Computed values

1. Co3Cr2F15 (Pnma, #62): r²SCAN+U largest atomic magnetic moment 3.10 μ_B, saturation magnetisation μ_0M_s 0.00 T, ferromagnetic stabilization energy relative to the lowest competing magnetic order -86 meV per magnetic atom
2. cesium hydride (CsH) (Fd-3m, #227): r2SCAN average volume per atom 31.6 Å3/atom; vs measured: CsH (Fm-3m): volume = 32.40 Å³/atom (diffraction)